Simulation summary

[r2SCAN] ordered Ga0.8Al0.2As [I-4], +0.5% biaxial strain parallel to (001): (001) out-of-plane strain = -0.437 %
[LAK] Mg2La3YO8 [Amm2]: theoretical E_g = 3.2 eV
[HSE06] CaOsCoC2 [I-4m2]: bulk modulus B = 138 GPa
[HSE06+D3] C10H8N2S2 [P21/c], at 2 GPa: V/N = 10 Å³ per atom [lab value: C10H8N2S2 (P21/c) at ambient pressure: volume 10.94 Å³/atom (153 K, diffraction)]
[LDA] A15 Ti3Ir: V/N = 15 Å³ per atom [lab value: volume 15.64 Å³/atom (diffraction)]
[LDA] L12 TiPd3 [Pm-3m], +2.4% biaxial strain in the (111) plane: strain energy per atom = 20.90 meV/atom, mean biaxial stress (tension positive) = 9.311 GPa
[LDA] TaMnIr2 [Pmmm] (remark: not the ground state): DOS near E_F (about ±0.4 eV) = 0.879 states/eV per atom, maximum site-projected spin moment = 1.903 Bohr magnetons
[r2SCAN] Mo8Ru [I4/mmm]: ρ = 10.37 g cm⁻³, avg. NN distance r_NN = 2.699 Å, unit-cell parameter a = 9.407 Å, cell length c = 3.145 Å, mean bond length between the Ru site and its 8 nearest neighbours = 2.737 Å
[OFR2] Nb2CoIrPt8 [P-4m2] (remark: doubtful: it includes the strain energy of another functional's geometry): formation energy per atom = -0.1 eV/atom
[RPA@r2SCAN] PbAl2ZrO6 [R32]: formation energy per atom = -2.8 eV/atom
[PET-OMat-S (machine-learned potential)] Ga7P4Sb3 [R3m]: V/N = 25 Å³ per atom
[MN12-SX] LiNbO3-type ZnGeO3 [R3c]: theoretical E_g = 3.3 eV
[PBEsol] Cu2CdSiS4 [I-42m]: effective mass of electrons = 0.17 m₀
[r2SCAN] TaCu2Al5 [I4/mmm]: V/N = 14 Å³ per atom
[r2SCAN+rVV10] MgIn2 [I4/mmm]: DOS near E_F (about ±0.2 eV) = 0.376 states/eV per atom, mean Fermi velocity ⟨v_F⟩ = 12.26 10⁵ m/s
[MS1] BaAg2CuF8 [I-4]: DOS near E_F (about ±0.4 eV) = 0.218 states/eV per atom, degree of spin polarisation around E_F = 14.81 %, maximum site-projected spin moment = 0.747 Bohr magnetons
[PET-OMat-S (machine-learned potential)] CaAg2 [P6/mmm]: bulk modulus B = 40 GPa
[rev-vdW-DF2] TiMoS2Te2 [P-6m2]: net magnetic moment μ = 0.0 μ_B/atom
[HSE06] BaNiGe2 [Cmcm]: V/N = 22 Å³ per atom
[r2SCAN] SrPtSb2O6 [R3] (remark: doubtful: it relaxed to a cell whose proportions differ from the given one's by over 8%): formation energy per atom = -1.4 eV/atom
[r2SCAN] Sr2CoGa2O6 [C2/m]: V/N = 14 Å³ per atom
[PET-OMat-S (machine-learned potential)] VGeO4 [Pmmn]: G_Hill = 118.4 GPa, E_Hill = 301.0 GPa, frequency of the highest optical mode at Γ in the computed cell = 759.9 cm^-1, energy relative to the I41md ordering = 1.105 meV/atom, ν (Hill average) = 0.271, longitudinal wave velocity of the polycrystalline aggregate = 8.527 km s⁻¹
[r2SCAN] La2Pd3CuGa4 [P-4m2], -0.8% uniaxial strain along [100]: uniaxial stress (tension positive) = -0.737 GPa
[HSE06] Cs2AuP [Cmcm]: theoretical E_g = 1.4 eV
[PBEsol] CoCuO4 [I4_1md], under 4 GPa: unit-cell parameter a = 6.027 Å, cell length c = 5.821 Å, ρ = 5.859 g cm⁻³, avg. NN distance r_NN = 1.826 Å, shortest Cu–X distance (X in the first shell) = 1.855 Å, maximum distance from Cu to its first-shell neighbors = 1.936 Å
[rVV10] C12H12S4 [P2_1/c], under 1 GPa (remark: doubtful: the cell isn't fully relaxed): theoretical E_g = 1.2 eV
[PBEsol] RaMnTeO6 [P312]: bulk modulus B = 100 GPa
[HSE06] YB6 [Pm-3m], +3% uniaxial strain parallel to [111]: DOS near E_F (about ±0.2 eV) = 0.101 states/eV per atom
[PET-OMat-S (machine-learned potential)] Sn3Ge7Si2 [Cm], +2% biaxial strain parallel to (010): strain energy per atom = 6.884 meV/atom, mean biaxial stress (tension positive) = 2.060 GPa
[HSE06] ordered ZnS0.5Se0.25Te0.25 [I-42m]: theoretical direct gap E_g,dir = 2.359 eV
[PBEsol+DMFT] Hf2MnRh [P4/mmm]: highest long-lived on-site d-electron moment in the paramagnetic (PM) phase = 0.127 Bohr magnetons, instantaneous d-shell moment (maximum over sites) = 1.739 Bohr magnetons, mass enhancement factor = 1.130
[PBEsol] CeIn2 [Cmmm]: G_Hill = 39.87 GPa, E_Hill = 98.38 GPa, maximum site-projected spin moment = 0.814 Bohr magnetons, ν (Hill average) = 0.234, longitudinal wave velocity of the polycrystalline aggregate = 3.772 km s⁻¹, v_t (polycrystal) = 2.223 km s⁻¹